columbite TiO2 | HSE06 | calculated E_gap: 4.13 eV; vs experimental value: TiO2 (Pbcn): band gap 3.18 eV (powder, nanostructure, valence-loss EELS and UV-VIS diffuse reflectance)
InCuF4 (C2/m, #12), Ge_{In}, 1 out of 5 | PBEsol | energy of substitution: 0.65 eV
In6P5As (C222), Mg substituting for In (next to 1 As and 3 P), 1 in 12 | PBEsol (remark: doubtful: it includes the strain energy of another functional's geometry) | energy of substitution: 0.28 eV
ZnGeO3 ilmenite | PBE0@PBE | calculated largest eigenvalue gap in the neighborhood of the Fermi level: 5.056 eV | calculated E_gap (HOMO-LUMO): 5.056 eV
(110)-oriented body-centered cubic Mo surface, 6.6 Å slab | PBEsol | surface energy: 3.26 J/m2; vs experimental value: Mo (Im-3m): mean surface energy 3 J/m²
(001)-oriented beta-SbO2 surface, 3.9 Å slab | PBE+D3(BJ) (remark: doubtful: it includes the strain energy of another functional's geometry) | surface energy: 1.25 J/m2
Ca6LiNaN2 (P-6m2, #187) | PBE+D3(BJ) | N(E) within ~0.4 eV of EF: 0.547 states/eV per atom
Si4GeC3 (P-43m, #215) | PBEsol | mixing enthalpy with respect to F-43m SiC and F-43m SiGe: 388.9 meV per atom